{"formula": "VHfSe4", "sg": "P21/m", "case": "alternating spin-up and spin-down (010) planes", "xc": "rev-vdW-DF2", "volume [Å³ per atom]": 22}
{"formula": "AgTi", "sg": "Pm-3m", "experiment": "AgTi (P4/nmm): formation enthalpy -3.199 kJ/mol (powder, direct synthesis calorimetry)", "xc": "MACE-MPA-0 (machine-learned potential)", "formation energy [eV per atom]": 0.1}
{"formula": "B1 silver chloride", "experiment": "shear modulus 7.1 GPa, Young's modulus 20 GPa, C11 60.1 GPa (NaCl type, single crystal, 298 K), C12 36.1 GPa (cubic, single crystal, 298 K), C44 6.25 GPa (NaCl structure, single crystal, 298 K)", "xc": "r2SCAN", "shear modulus (Hill average) [GPa]": 8.11, "Young's modulus (Hill average) [GPa]": 23.11, "elastic constant C11 [GPa]": 70.32, "elastic constant C12 [GPa]": 41.13, "elastic constant C44 [GPa]": 5.36}
{"formula": "InPt5Ge", "sg": "P4/mmm", "case": "(001)-plane biaxial strain: +1.5%", "xc": "PBEsol", "calculated band gap [eV]": 0.0}
{"formula": "C10H12N2O4", "sg": "P-1", "xc": "HSE06+D3(BJ)", "calculated smallest direct gap [eV]": 5.184}
{"formula": "NiPt2PdGe2", "sg": "P3m1", "case": "under 1.5 GPa", "xc": "r2SCAN", "lattice constant a [Å]": 4.001, "lattice constant c [Å]": 6.465, "density [g/cm³]": 12.98, "mean distance to the nearest neighbour [Å]": 2.447, "shortest distance from Ni to its first shell of neighbours [Å]": 2.380, "longest distance from Ni to its first shell of neighbours [Å]": 2.761}
{"formula": "VFeSc2O6", "sg": "R3", "case": "(0001)-plane biaxial strain: -2.4%", "xc": "PBEsol", "remark": "doubtful", "net magnetic moment [μB per atom]": 0.3}
{"formula": "TiSnVS6", "sg": "P-31c", "xc": "MS-PBEl", "largest spin moment on one atom [μB]": 1.166}
{"formula": "tetragonal yttrium niobate", "sg": "I41/a", "case": "(001)-plane biaxial strain: +1%", "xc": "r2SCAN", "strain normal to the (001) plane [%]": -0.627}
{"formula": "GaAu2Co2Sb", "sg": "P-6m2", "xc": "PBEsol+DMFT", "largest lasting moment of a d shell in the paramagnet [μB]": 0.379, "largest instantaneous moment of a d shell [μB]": 1.423, "mass enhancement of the quasiparticles": 1.563}
{"formula": "FeRuBa2Se6", "sg": "Fm-3m", "xc": "PBEsol+SOC", "net magnetic moment [μB per atom]": 0.5}
{"formula": "NbTiSnS6", "sg": "P3m1", "xc": "r²SCAN+rVV10", "density of states within about 0.2 eV of the Fermi level [states/eV per atom]": 0.315}
{"formula": "ReCoS4", "sg": "Cmmm", "xc": "LDA", "density of states within about 0.2 eV of the Fermi level [states/eV per atom]": 0.900}
{"formula": "PtIr3Rh4Mn4Si4", "sg": "P-43m", "xc": "PBEsol", "net magnetic moment [μB per atom]": 1.2}
{"formula": "HfVS4", "sg": "I-4", "case": "spin polarization neglected", "xc": "r2SCAN", "density of states within about 0.4 eV of the Fermi level [states/eV per atom]": 0.832}
{"formula": "Hg6Se5Te", "sg": "P-3m1", "xc": "vdW-DF-C09", "remark": "doubtful: it includes the strain energy of another functional's geometry", "formation energy [eV per atom]": -0.2}